DFT results

* Ta2VO6 (space group No. 136): r2SCAN meta-GGA average volume per atom 12 Å3/atom; vs expt.: volume = 11.05 Å³/atom (diffraction)
* Be2PN3 (space group No. 36): r2SCAN+rVV10 average volume per atom 8 Å3/atom
* RbSc2F7 (space group No. 65): r2SCAN meta-GGA average volume per atom 14 Å3/atom
* LuMnSn2 (space group No. 12): r2SCAN meta-GGA average volume per atom 24 Å3/atom
* GdZnIn (space group No. 194): r2SCAN meta-GGA average volume per atom 23 Å3/atom
* Fe13Zn3 (space group No. 38): r2SCAN meta-GGA average volume per atom 12 Å3/atom
* reedmergnerite (NaSi3BO8): r2SCAN+rVV10 average volume per atom 11 Å3/atom; vs expt.: volume = 11.33 Å³/atom (diffraction)
* SrMn2As2 (space group No. 139): r2SCANh average volume per atom 22 Å3/atom
* LiAlSnS4 (space group No. 82): r2SCAN+rVV10 average volume per atom 23 Å3/atom
* GeSiO4 (space group C2221): r2SCAN meta-GGA average volume per atom 14 Å3/atom
* Zn3WN4 (space group No. 31): r2SCAN meta-GGA average volume per atom 12 Å3/atom
* Na2BO2(OH) (space group No. 62): r2SCAN meta-GGA average volume per atom 10 Å3/atom; vs expt.: volume = 10.67 Å³/atom (diffraction)
* Mg3Si2O5(OH)4 (space group No. 157): r2SCAN meta-GGA average volume per atom 10 Å3/atom; vs expt.: volume = 9.94 Å³/atom (diffraction)
* W4MoO12 (space group No. 139): r2SCAN meta-GGA average volume per atom 12 Å3/atom
* Sc3Co2 (space group No. 148): r2SCAN meta-GGA average volume per atom 18 Å3/atom
* Y2VO5 (space group No. 62): HSE06 hybrid DFT average volume per atom 13 Å3/atom
* Bi2SnSe4 (space group R-3m): r2SCAN+rVV10 average volume per atom 29 Å3/atom
* FeRh10B3 (space group No. 225): r2SCAN meta-GGA average volume per atom 13 Å3/atom
* ordered AgI1.5Cl0.5 (space group No. 2): r2SCAN+rVV10 average volume per atom 31 Å3/atom
* CuTi2O5 (space group C2/c): r2SCAN+U average volume per atom 11 Å3/atom
* Zn2PN3 (space group No. 36): r2SCAN+rVV10 average volume per atom 10 Å3/atom
* Sm2MgRh2 (space group No. 71): r2SCAN meta-GGA average volume per atom 22 Å3/atom
* Hf3TaN (space group No. 221): r2SCAN meta-GGA average volume per atom 18 Å3/atom
* C18H10O3NSF5 (space group No. 4): HSE06+D3 average volume per atom 11 Å3/atom
* Ca6Zn2N (space group Fm-3m): r2SCAN meta-GGA average volume per atom 27 Å3/atom
* Cu3SbTe4 (space group I-42m): r2SCAN meta-GGA average volume per atom 28 Å3/atom
* Sr2Pb2CuFeO6 (space group Pnc2): HSE06 hybrid DFT average volume per atom 16 Å3/atom; vs expt.: volume = 15.34 Å³/atom (diffraction)
* orthorhombic ZnGeN2: r2SCAN meta-GGA average volume per atom 11 Å3/atom; vs expt.: volume = 11.40 Å³/atom (diffraction)
* BaTl3 (space group No. 194): revTPSS average volume per atom 32 Å3/atom
* Cu3In (space group No. 194): r2SCAN meta-GGA average volume per atom 14 Å3/atom
* MoSi2-type FeAl2: r2SCAN meta-GGA average volume per atom 13 Å3/atom
* CaMgFe4 (space group No. 216): r2SCAN meta-GGA average volume per atom 16 Å3/atom